DFT results

When Mn2Ge in P63/mmc is calculated with r²SCAN, the formation energy from the elements is -0.14 eV atom⁻¹. When cinnabar-type mercury selenide is calculated with r2SCAN+D4, the V/N is 26.7 Å^3/atom. Experimentally, HgSe (F-43m) has a volume of 28.07 Å³/atom (diffraction). When SrCa$_2$Br$_6$ (strontium calcium bromide) in R$\bar{3}$ is calculated with r2SCAN+rVV10, the calculated band gap E$_g$ is 5.00 eV. We ran r2SCAN+rVV10 on strontium hydroxyfluoride in P3m1 and found that its formation energy from the elements is -2.74 eV atom⁻¹. We ran r2SCAN+rVV10 on CdRh$_2$Se$_4$ (cadmium rhodium selenide) in Fd$\bar{3}$m and found that its calculated band gap E$_g$ is 0.66 eV. We ran r²SCAN on Ba3NiS5 in I4/mcm and found that its highest magnetic moment on any atom is 1.18 μ_B, its μ$_{0M}$ is 0.10 T, its magnitude of the spin polarisation of the Fermi-level density of states is 92 % and its magnetic energy difference ΔE = E$_{other}$ − E$_{FM}$ (lowest-energy other order) is 32 meV per magnetic atom. When Cs6V2Br5F7 in P4/mmm is calculated with r2SCAN+U (remark: the magnetic order is undecided), the highest magnetic moment on any atom is 1.50 μ_B, the μ$_{0M}$ is 0.09 T and the magnetic energy difference ΔE = E$_{other}$ − E$_{FM}$ (lowest-energy other order) is 0.0 meV per magnetic atom. We ran r²SCAN on AlB2-type chromium diboride in P6/mmm and found that its net magnetic moment μ is 0.00 μB per atom. When Zr5IrSb3 in P63/mcm is calculated with r²SCAN, the N(E$_F$) divided by the mean N(E) on the fuller side is 1.17 and the mean DOS on the fuller side of the Fermi level is 0.70 per eV per atom. When Cr$_2$TiO$_6$ (chromium titanium oxide) in P2$_1$ is calculated with r2SCAN+rVV10, the density ρ is 4.65 g/cm³, the energy relative to competing phases is 95 meV/atom, the cohesive energy per atom is 5.81 eV atom⁻¹ and the DOS at E$_F$ is 0.20 per eV per atom. We ran r2SCAN+rVV10 on half-Heusler ScPtSb and found that its formation energy from the elements is -1.29 eV atom⁻¹. We ran HSE on MgTiO$_2$(OH)$_2$ in P2$_1$/c and found that its calculated band gap E$_g$ is 4.10 eV. When Mg3Rh in C2/m is calculated with r²SCAN, the formation energy from the elements is -0.34 eV atom⁻¹. We ran PBEsol+DMFT at 600 K on LiCoSeCl in P4/nmm (double counting: following, kelvin: 600) and found that its magnetic-ion contribution to the states at the poorer edge of the DMFT gap (0 if there is no gap or a wide band sets it) is 0.0 %. When CsYHgSe$_3$ (cesium yttrium mercury selenide) in Cmcm is calculated with G0W0 with spin-orbit coupling, the calculated band gap E$_g$ is 2.72 eV. Measurements on it find a band gap of 2.54 eV (orthorhombic, single crystal, (001) face, measured on (001) crystal face). We ran HSE on LiCuSe in P4/nmm and found that its calculated band gap E$_g$ is 1.81 eV. When GdTa2V2C5 in R-3m is calculated with r²SCAN, the highest magnetic moment on any atom is 6.89 μ_B, the μ$_{0M}$ is 0.00 T, the magnitude of the spin polarisation of the Fermi-level density of states is 0.0 % and the magnetic energy difference ΔE = E$_{other}$ − E$_{FM}$ (lowest-energy other order) is -4 meV per magnetic atom. We ran r²SCAN on Th$_2$IrN$_2$ (thorium iridium nitride) in I4/mmm and found that its formation energy from the elements is -1.11 eV atom⁻¹. When CrS3 in Im-3 is calculated with GGA-PBE, the V/N is 16.1 Å^3/atom. We ran r²SCAN on NaSi$_2$O$_4$(OH)·H$_2$O in Fdd2 and found that its net magnetic moment μ is 0.00 μB per atom. We ran HSE on Ruddlesden-Popper barium orthoplumbate and found that its calculated band gap E$_g$ is 2.43 eV. In experiments on Ba2PbO4 (I4/mmm), the band gap is 1.7 eV (tetragonal, powder). When Mg$_2$PtO$_4$ (magnesium platinum oxide) in Imma is calculated with r2SCAN+rVV10, the V/N is 11.0 Å^3/atom. We ran r²SCAN on intermetallic HfRhGa$_5$ in P4/mmm and found that its V/N is 16.7 Å^3/atom. When KBrF in I4/mmm is calculated with HSE, the calculated smallest direct gap is 3.37 eV. We ran r2SCAN+rVV10 on Ca(OH)$_2$·H$_2$O in Pmc2$_1$ and found that its V/N is 8.2 Å^3/atom. When ZnCo$_4$S$_5$ (zinc cobalt sulfide) in R3m is calculated with r2SCAN+rVV10, the V/N is 18.1 Å^3/atom. When KSrCrF6 in I-4 is calculated with r2SCAN+U (remark: the magnetic order is undecided), the net magnetic moment μ is 0.33 μB per atom. When Rh$_4$SbTe$_7$ in P3m1 is calculated with optB86b-vdW, the density ρ is 8.23 g/cm³, the energy relative to competing phases is 72 meV/atom and the DOS at E$_F$ is 0.52 per eV per atom. We ran r2SCAN linear response on Ni$_4$FeO$_5$ (nickel iron oxide) in C2/m and found that its width of the magnon spectrum calculated by linear response is 168 meV, its Weiss constant θ from linear-response J$_{ij}$ is -263 K, its magnon velocity from linear response is 39.3 km/s and its Néel temperature in the mean-field approximation (linear response) is 581 K. We ran r²SCAN on ditungsten boride in I4/mcm and found that its compression modulus is 349 GPa. We ran r2SCAN0 on YAlF$_6$ (yttrium aluminum fluoride) in Fm$\bar{3}$m and found that its calculated smallest direct gap is 10.82 eV and its density ρ is 3.09 g/cm³. When aluminum orthoborate in C2/c is calculated with GGA-PBE, the G is 169 GPa and the tensile modulus is 410 GPa.